With r2SCAN, we obtain for LaMgCo4 (space group P6_3mc) a highest magnetic moment on any atom of 1.74 μ_B, a net magnetization of 0.71 T, a modulus of the electron spin polarization P(EF) of 57 % and an energy by which FM order is favored over the best competing order of 22.6 meV per magnetic atom.
Calculations on Li2ZnSiS4 (space group I-4) (gap: HSE06, wavelength: 1030, thickness: 500) with r2SCAN+rVV10 with independent particles and HSE06's gap, at 1030 nm yield a n at 1030 nm (for ħω < direct Eg) of 2.14 and a birefringence at 1030 nm (if below the direct band gap) of 0.015.
Calculations on UVB4 (space group Pbam) with r2SCAN yield a V/N of 10 Å3/atom.
With PBE, we obtain for Zr2V3Mn (space group R-3m) a crystal density of 6.76 g cm⁻³, an energy relative to competing phases of -12 meV per atom, a cohesive energy Ec of 5.51 eV per atom and an electronic DOS g(EF) of 1.27 per eV per atom.
With r2SCAN, we obtain for Ag2Se (space group Cmcm) (no spin) a calculated bandgap of 0.9 eV. Experiment gives Ag2Se (P212121) a band gap of 0.2 eV (polycrystal).
Calculations on Ag2CdSnTe4 (space group I-42m) with HSE06 yield a calculated Eg^dir of 0.59 eV.
Calculations on NiGa2S4 (space group P-3m1) with r2SCAN+rVV10 yield a highest magnetic moment on any atom of 1.41 μ_B, a net magnetization of 0.00 T and an energy by which FM order is favored over the best competing order of -10 meV per magnetic atom.
With r2SCAN, we obtain for LiTlF4 (space group P3) a V/N of 11 Å3/atom.
Calculations on Ba3La2Al2O8(O2) (space group I4/mmm) with r2SCAN yield a crystal density of 6.20 g cm⁻³ and a cohesive energy Ec of 6.03 eV per atom.
With r2SCAN+rVV10, we obtain for BeHPO4·5H2O (space group P1) a total magnetic moment per atom of 0.0 μB/atom.
With r2SCAN, we obtain for Cs3LiSn4 (space group Cmcm) a total magnetic moment per atom of 0.0 μB/atom.
With r2SCAN, we obtain for Ca7La (space group Im-3m) a crystal density of 2.07 g cm⁻³, an energy relative to competing phases of 53 meV per atom, a cohesive energy Ec of 2.26 eV per atom and an electronic DOS g(EF) of 1.64 per eV per atom.
Calculations on AcCo2As2 (space group I4/mmm) with r2SCAN yield a total magnetic moment per atom of 0.4 μB/atom.
With r2SCAN, we obtain for γ-Fe2SiO4 (space group Fd-3m) (element: Fe) a ⁵⁷Fe IS range over all sites of 0.00 mm/s and a QS of ⁵⁷Fe of 2.60 mm/s.
With r2SCAN, we obtain for Na2BeH4 (space group Fddd) a crystal density of 1.26 g cm⁻³, an energy relative to competing phases of 24 meV per atom and a cohesive energy Ec of 2.47 eV per atom.
Calculations on Gd2GaGe2 (space group P4/mbm) with r2SCAN yield a V/N of 22 Å3/atom.